With optB88-vdW, we obtain for MgLa₂Rh₃Ge₄ (magnesium lanthanum rhodium germanide) (P4̄m2, #115) a mean density of states in a window of roughly ±0.4 eV centred on EF of 0.612 states/eV per atom.
Calculations on palladium substituting for silicon (Pd_Si) in diiron silicide (P3̄m1, #164) (on 1 of 12 sublattice sites) with PBEsol yield a mean density of states in a window of roughly ±0.4 eV centred on EF of 0.771 states/eV per atom, a spin polarization ratio near the Fermi energy of 18.48 %, a total spin magnetic moment of the cell of 25.91 μB and a largest on-site spin moment of 2.518 μB.
Calculations on Ga2PAs (Pmc21) with r2SCAN yield a calculated Eg of 1.35 eV. Experimentally, Ga2PAs (alloy, F-43m) has a band gap of 2.0 eV (300 K).
Calculations on a neutral oxygen interstitial (Oᵢ) in LaY₂InO (lanthanum yttrium indium oxide) (P4/mmm, #123) (vs. pure elements, 30 atoms/cell) with PBEsol yield a formation energy E_f of -4.37 eV.
With HSE06, we obtain for a slab model of the (110) surface of intermetallic CoPtCuAl₅ (approx. thickness 8 Å, In instead of the outermost Al) an E_vac − EF of 4.27 eV.
With MACE-MPA-0 (machine-learned potential), we obtain for the (100) surface of MgLa2SiO6 (I4/m) (10.7 Å film) a γ_surf of 0.99 J/m2.
Calculations on tin substituting for arsenic (Sn_As) (site 4 of 4) in In₃Al₂PAs₄ (Imm2, #44) (on 1 of 20 sublattice sites) with WC (remark: doubtful) yield a total spin magnetic moment of the cell of 0.256 μB and a largest on-site spin moment of 0.030 μB.
Calculations on a neutral silicon vacancy (V_Si) (9-fold site) in Ti₄CuSi₄ (titanium copper silicide) (C2/m, #12) (supercell size: 27 atoms) with HSE06 yield a mean density of states in a window of roughly ±0.4 eV centred on EF of 0.444 states/eV per atom.